Simulation summary

Ni1 Pt1 V1 (Pmmm), ε_biax = -1.5% in the (001) plane by PBEsol → maximum first-shell Ni–neighbour separation r_max 2.814 angstrom, strain along the (001) plane normal 1.227 %
Mo2Se3Te, sheet by PBEsol → theoretical minimum vertical band gap 1.312 eV
anatase-type zirconium dioxide (I4_1/amd), in the unit cell of SnO2 by PBE → theoretical minimum vertical band gap 4.116 eV [experiment: unstrained ZrO2 (monoclinic, P21/c): smallest direct gap = 5.3 eV (electron energy loss spectroscopy)]
Li2 Nb1 O6 Os1 (R-3) by MACE-MPA-0 (machine-learned potential) (remark: without LO-TO splitting) → top zone-centre optical mode 775 cm-1
La1 O6 Sb1 Ti2 (R3) by PBEsol (remark: doubtful) → DOS within ~0.2 eV of EF 0.424 states/eV per atom, maximum spin magnetic moment on a single atom 0.000 μB
Ta3AlC2 (P63/mmc) by PBEsol → DOS within ~0.4 eV of EF 0.199 states/eV per atom
silica (SiO2) (C2), ε_biax = -0.75% in the (001) plane by non-SCC DFTB (tight binding) → energy relative to the unstrained structure 0.661 meV atom⁻¹, direction-averaged in-plane stress σip (positive for tension) -0.884 GPa
NaNO2 (Imm2) by HSE06@PBE → theoretical minimum vertical band gap 4.625 eV [experiment: optical gap = 3.22 eV (77 K, optical absorption onset)]
K2NiF4-type barium orthoplumbate, under 15 GPa pressure by PBE → unit-cell parameter a 4.181 angstrom, length of lattice vector c 13.01 angstrom, crystal density 7.970 g/cc, average nearest-neighbor distance ⟨dNN⟩ 2.213 angstrom, minimum first-shell distance around O 2.091 angstrom, maximum first-shell O–neighbour separation r_max 2.147 angstrom [experiment: Ba2PbO4 (I4/mmm) at ambient pressure: a = 4.305, c = 13.273 Å; Ba2PbO4 (tetragonal, I4/mmm) at ambient pressure: density = 7.34 g/cm³]
MnFe2 (P-3m1), +1.5% biaxial strain in the (10-10) plane by MEAM (force field) → mean atomic volume 12 Å3/atom
MnFe2Ni9 (P-3m1) by PBEsol → unit-cell parameter a 4.942 angstrom, length of lattice vector c 6.057 angstrom, crystal density 9.007 g/cc, average nearest-neighbor distance ⟨dNN⟩ 2.461 angstrom, minimum first-shell distance around Fe 2.464 angstrom, maximum first-shell Fe–neighbour separation r_max 2.471 angstrom
F4 Pb1 Sr1 (P4/nmm) by HSE06@PBE → theoretical band gap 5.3 eV